In experiments on VRh3 (Pm-3m), the volume is 13.55 Å³/atom (diffraction).
Q: What does LDA give for L12 VRh3?
A: The average volume per atom is 13.0 Å3/atom.

Task: estimate the GGA-PBE result for Fe2TiO5 (space group Cmc21) (-3% uniaxial strain along [100]).
Answer: hole effective mass (harmonic mean over directions) 1.334 m_0, maximum local spin moment 3.868 Bohr magnetons, total energy per atom referenced to zero strain 5.024 meV/atom and stress along the uniaxial loading direction (positive for tension) -4.447 GPa